Calculated properties

Pd2SrAsP3 (space group Imm2), +1.6% (010) biaxial strain, out-of-plane dimension fixed by PBEsol → DOS within ~0.2 eV of E_F 0.223 states/eV per atom, energy relative to the unstrained structure 6.849 meV atom⁻¹, ⟨σ_∥⟩ (tension positive) 3.280 GPa
SrNa4CO (space group P-6m2) by r2SCAN → mean atomic volume 20.8 Å3/atom
CuYbGe (space group P63/mmc) by PET-OMat-S (machine-learned potential) (remark: doubtful: it relaxed to a cell whose proportions differ from the given one's by over 8%) → mean atomic volume 18.3 Å3/atom; vs expt.: CuYbGe (P63mc): volume = 18.04 Å³/atom (diffraction)
Pt3RuY2Si4 (space group P-4m2) by PBEsol → calculated energy band gap 0.00 eV